First-principles data

When CrBaS₂ (P4/nmm) is calculated with HSE12s, the total magnetic moment per atom is 1.00 Bohr magnetons per atom. When La2Ni3MnPb4 (P-4m2) is calculated with GGA-PBEsol (remark: not the ground state), the E_form is -0.19 eV/atom. When HfSe (Cmcm) is calculated with r²SCAN, the E_form is -1.21 eV/atom. When GaCuNi₂ (P4/mmm) is calculated with HSE, the elastic modulus C33 is 214.1 GPa, the elastic modulus C44 is 117.0 GPa, the isotropic Poisson ratio (VRH) is 0.317, the isotropic aggregate VP is 5.449 km s⁻¹, the speed of sound (shear waves, polycrystal) is 2.820 km s⁻¹ and the Debye temperature ΘD from the average sound velocity is 416.8 K. We ran GGA-PBEsol on HfAu₂BaSe₄ (I222) (on the lattice of BaAg2HfSe4) and found that its average nearest-neighbor distance is 2.599 Å and its mean Au-site bond distance (CN = 5) is 2.739 Å. We ran HSE on Zr₆CBi (R-3) (on the lattice of Zr6CSb) and found that its theoretical bandgap is 0.00 eV. When CsIrF6 (R-3m) (+0.75% uniaxial strain along [0001]) is calculated with r²SCAN, the ⟨ε⊥⟩ is -0.072 %. When ZnFeMn₂C (P4/mmm) is calculated with SCAN, the total magnetic moment per atom is 1.68 Bohr magnetons per atom. We ran PET-OMat-S (machine-learned potential) on A15 InNb₃ and found that its average volume per atom is 19.0 Å³ per atom. Experimentally, it has a volume of 18.64 Å³/atom (diffraction). We ran GGA-PBEsol on AgAlSTe (P1) (P1 order with 58% unlike pairs) and found that its average volume per atom is 24.9 Å³ per atom. When Ga₂Ni₃Co₃Nb₄ (Pm) is calculated with PET-OMat-S (machine-learned potential), the K0 is 183 GPa. When RhSbS (Pmn21) is calculated with HSE, the theoretical direct gap Eg,dir is 1.566 eV.